Benchmark for C9H10AgNO3 (P21)

Volume: calculated: r²SCAN+rVV10 9.41 Å³/atom | experiment: 9.87 Å³/atom (296 K, diffraction)